* Nb2PdSi2(100) slab [P4/mbm, #127], 9.6-Å-thick slab: DFT-r2SCAN density of states within about 0.2 eV of the Fermi level 0.746 states/eV per atom
* LaBi3 [I4/mmm, #139]: DFT-r2SCAN volume 31.8 Å³ per atom
* silver nitrate [P2_12_12, #18]: MACE-MPA-0+D3(BJ) (machine-learned potential) (remark: doubtful: it relaxed to a cell whose proportions differ from the given one's by over 8%) volume 13.8 Å³ per atom [expt.: AgNO3 (Pbca): volume = 12.97 Å³/atom (diffraction)]
* Sc3NiAl3Si2, (10-10) film, ≈11-Å-thick layer with the outermost Sc substituted by Ti, indices in the ordered crystal's lattice basis: WC density of states within about 0.2 eV of the Fermi level 0.569 states/eV per atom
* Hf3Mn2Fe [P4/mmm, #123]: SevenNet-l3i5 (machine-learned potential) volume 15.9 Å³ per atom
* SrMgPd(100) slab [Pnma, #62], 7.5-Å-thick slab: mBEEF calculated band gap 0.00 eV
* BaIrO3 [C2/c], La substituting for Ba (10-fold site), 1 in 6: DFT-r2SCAN lattice constant a 5.712 Å, lattice constant b 9.894 Å, lattice constant c 14.39 Å, mean distance from the doped site to its 10 nearest neighbours 2.721 Å, change in volume per atom -0.843 %
* LaAuGe [P-6m2, #187]: PET-MAD-S 1.6 (machine-learned potential) energy of formation -0.96 eV per atom